First-principles data

Formula, Symmetry, System, Method, Result, lab value
LaCrO3, R-3c, +0.75% uniaxial strain along [0001], PBEsol, largest atomic spin magnetic moment 2.531 Bohr magnetons; E(ε) − E(0) 0.403 meV atom⁻¹; longitudinal stress in uniaxial tension (+) or compression (−) 1.689 GPa, "unstrained LaCrO3 (Pnma): ordered moment = 2.49 μB (powder, for Cr, neutron diffraction)"
ZrGa2-type TiAl2, -, -, PET-OMat-S (machine-learned potential), mean atomic volume 15.9 Å^3/atom, volume = 16.09 Å³/atom (diffraction)